* Hf2VCN2 [Immm]: PET-MAD-S 1.6 (machine-learned potential) Hill shear modulus 138.7 GPa, isotropic Young's modulus in the Voigt–Reuss–Hill (VRH) scheme 349.6 GPa, Poisson's ratio from the Hill-averaged bulk and shear moduli 0.260, longitudinal sound speed in the polycrystalline material 6.159 km/s, S-wave velocity of the polycrystalline material 3.508 km/s, Debye temperature (elastic) 522.0 K
* In4Ga2Se5S, sheet, +1.5% biaxial strain in its plane: GGA-PBEsol strain energy per atom 3.216 meV atom⁻¹, average in-plane stress σ2D (+ tensile, − compressive) 1.090 N/m
* Ta7Fe3B8 [P6/mmm]: GGA-PBE formation energy from the elements -0.71 eV per atom
* tetragonal SiS2 [I-42d]: PET-OMat-S+D3(BJ) (machine-learned potential) (remark: without LO-TO splitting) highest-frequency Γ mode without LO–TO splitting 542 cm-1; vs measured: SiS2 (bulk chain structure of edge-sharing tetrahedra, Ibam): highest zone-centre phonon 630 cm⁻¹ (Raman)
* AuIn2Sb2 [P-1], +0.75% biaxial strain in the (001) plane: GGA-PBEsol distance from In to its farthest first-shell neighbor 3.693 Å, out-of-plane strain ε⊥ for the (001) orientation -0.588 %
* face-centered cubic Au: SCAN volume 17.1 Å^3/atom; vs measured: volume 16.96 Å³/atom (diffraction)
* TiWAgCu [P4mm]: PET-OMat-S (machine-learned potential) formation energy from the elements 0.23 eV per atom
* CdZnSn2O6 [R3], lattice parameters set to CdZnGe2O6 values: r²SCAN calculated direct band gap 2.646 eV
* Si3Ge3N8 [R3], uniaxial [0001] strain of +4.5%, laterally clamped: GGA-PBEsol (remark: doubtful) mh* (harmonic average over directions) 1.341 m_0
* WMoS3Se [P3m1], (0001) biaxial strain, ε = +1%: PBE0@PBE calculated direct band gap 2.542 eV
* AlTaO4 [Cmmm]: GGA-PBE lowest Γ-point phonon frequency excluding acoustic modes (imaginary reported as negative) 94.24 cm-1
* Mg2AsCl [P3m1], (0001) biaxial strain, ε = -1.2%: GGA-PBE volume 23.2 Å^3/atom
* MnFe2Co [Cmmm], (100) biaxial strain, ε = +4.5%: SCAN mean density of states in a window of roughly ±0.2 eV centred on EF 0.666 states/eV per atom, average Fermi velocity 4.092 10⁵ m/s, spin polarization around the Fermi energy -6.04 %, largest on-site spin moment 2.613 μB
* YSc2In2N5 [Immm]: GGA-PBE calculated bandgap 1.03 eV
* CoRu2NiSi4 [Pm]: MACE-MPA-0 (machine-learned potential) Hill shear modulus 93.84 GPa, isotropic Young's modulus in the Voigt–Reuss–Hill (VRH) scheme 240.2 GPa, Poisson's ratio from the Hill-averaged bulk and shear moduli 0.280, longitudinal sound speed in the polycrystalline material 6.643 km/s, S-wave velocity of the polycrystalline material 3.672 km/s, Debye temperature (elastic) 519.6 K
* Li4Ti5V3O16 [Cm]: r²SCAN largest on-site spin moment 2.230 μB